Simulation summary

1. Y2O4 [C2/m]: hybrid DFT (HSE06) calculated minimum direct band gap 5.87 eV, density 5.22 g cm⁻³, decomposition energy ΔE_d (compound minus competing phases) 27 meV atom⁻¹
2. MgInF5 (magnesium indium fluoride) [C2/c]: hybrid DFT (HSE06) calculated minimum direct band gap 6.93 eV
3. LiAlSnS4 (lithium aluminum tin sulfide) [I-4]: hybrid DFT (HSE06) calculated minimum direct band gap 3.27 eV
4. ZnZrNb2O8 (zinc zirconium niobium oxide) [C2/c]: hybrid DFT (HSE06) calculated minimum direct band gap 4.99 eV, calculated energy gap including spin-orbit interaction 4.93 eV
5. CdBa2TeO6 [R-3]: r2SCANh calculated minimum direct band gap 2.88 eV, density 6.97 g cm⁻³, decomposition energy ΔE_d (compound minus competing phases) -72 meV atom⁻¹; vs experiment: CdBa2TeO6 (I4/m): band gap = 3.3 eV (powder, diffuse reflectance)
6. UNd3O6Cl3 [P6_3/m]: hybrid DFT (HSE06) (remark: 4f levels left out) calculated minimum direct band gap 2.98 eV
7. spinel ZnCr2S4 [Fd-3m]: DFT (r2SCAN) calculated minimum direct band gap 1.07 eV
8. V2SiO5 [I4_1/amd]: hybrid DFT (HSE06) calculated minimum direct band gap 3.08 eV
9. AlCuSeS [I2_12_12_1]: hybrid DFT (HSE06) calculated minimum direct band gap 2.64 eV
10. Ba2Mg(BO3)2 [R-3m]: hybrid DFT (HSE06) calculated minimum direct band gap 6.73 eV
11. Sc4TeS5 [C2/m]: hybrid DFT (HSE06) calculated minimum direct band gap 0.52 eV
12. Sr2Ga6O11 [Pnnm]: PBE0 calculated minimum direct band gap 5.29 eV, calculated energy gap including spin-orbit interaction 5.24 eV, density 5.21 g cm⁻³, decomposition energy ΔE_d (compound minus competing phases) 14 meV atom⁻¹
13. CdZnS2 [P-4m2]: hybrid DFT (HSE06) calculated minimum direct band gap 2.58 eV
14. Ga2BaGeSe6 [P1]: r2SCANh calculated minimum direct band gap 3.02 eV, calculated energy gap including spin-orbit interaction 2.88 eV, density 5.02 g cm⁻³, decomposition energy ΔE_d (compound minus competing phases) 7 meV atom⁻¹; vs experiment: Ga2BaGeSe6 (trigonal, R3): band gap = 2.22 eV, density = 5.201 g/cm³ (X-ray density)
15. TiW2O8 (titanium tungsten oxide) [C2/c]: hybrid DFT (HSE06) calculated minimum direct band gap 4.01 eV
16. K2CuSb (potassium copper antimonide) [Cmcm]: hybrid DFT (HSE06) calculated minimum direct band gap 1.98 eV
17. orthorhombic LaGaO3 [Pnma]: hybrid DFT (HSE06) calculated minimum direct band gap 5.51 eV; vs experiment: band gap = 4.4 eV
18. K2BeSnTe4 (potassium beryllium tin telluride) [I-42m]: hybrid DFT (HSE06) calculated minimum direct band gap 1.72 eV
19. LaAg3S3 (lanthanum silver sulfide) [R-3]: hybrid DFT (HSE06) calculated minimum direct band gap 2.25 eV
20. Bi2Mg4O9 (bismuth magnesium oxide) [P-3c1]: hybrid DFT (HSE06) calculated minimum direct band gap 2.85 eV, calculated energy gap including spin-orbit interaction 2.87 eV
21. Sb2S3 [R-3m]: HSE06+D3 calculated minimum direct band gap 0.59 eV, density 4.90 g cm⁻³, decomposition energy ΔE_d (compound minus competing phases) 87 meV atom⁻¹; vs experiment: Sb2S3 (Pnma): smallest direct gap = 1.72 eV (single crystal, optical absorption); Sb2S3 (stibnite, Pnma): density = 4.5 g/cm³ (specific gravity)
22. CaMg3SiN4 [I41/a]: r2SCANh calculated minimum direct band gap 3.99 eV, density 3.03 g cm⁻³, decomposition energy ΔE_d (compound minus competing phases) -32 meV atom⁻¹
23. GaAg2BS4 [I-4]: hybrid DFT (HSE06) calculated minimum direct band gap 3.00 eV, calculated energy gap including spin-orbit interaction 2.86 eV
24. CaCN2 [R-3m]: hybrid DFT (HSE06) calculated minimum direct band gap 5.59 eV, density 2.28 g cm⁻³, decomposition energy ΔE_d (compound minus competing phases) -430 meV atom⁻¹; vs experiment: density = 2.29 g/cm³ (trigonal, 293 K)
25. ilmenite-type SnTiO3: hybrid DFT (HSE06) calculated minimum direct band gap 2.35 eV
26. Ag2GeO3 [Cmc21]: hybrid DFT (HSE06) calculated minimum direct band gap 1.55 eV, calculated energy gap including spin-orbit interaction 1.47 eV; vs experiment: Ag2GeO3 (phase not stated): band gap = 1.8 eV
27. α-B [R-3m]: hybrid DFT (HSE06) calculated minimum direct band gap 2.50 eV; vs experiment: B (amorphous): smallest direct gap = 2.08 eV (298 K, onset of direct absorption, tentative assignment, 0.37 um film, optical absorption)
28. Sc3MoN4 (scandium molybdenum nitride) [P2/c]: hybrid DFT (HSE06) calculated minimum direct band gap 1.46 eV, calculated energy gap including spin-orbit interaction 1.27 eV
29. NaZn2GaTe4 [I-42m]: hybrid DFT (HSE06) calculated minimum direct band gap 1.87 eV, calculated energy gap including spin-orbit interaction 1.59 eV, density 4.83 g cm⁻³, decomposition energy ΔE_d (compound minus competing phases) 40 meV atom⁻¹
30. GeMoO4 [I41md]: hybrid DFT (HSE06) calculated minimum direct band gap 1.10 eV, density 6.25 g cm⁻³
31. MnCN2 [R-3m]: hybrid DFT (HSE06) calculated minimum direct band gap 3.83 eV
32. TlPr3O6 [Ia-3]: hybrid DFT (HSE06) (remark: 4f levels left out) calculated minimum direct band gap 2.36 eV, calculated energy gap including spin-orbit interaction 2.32 eV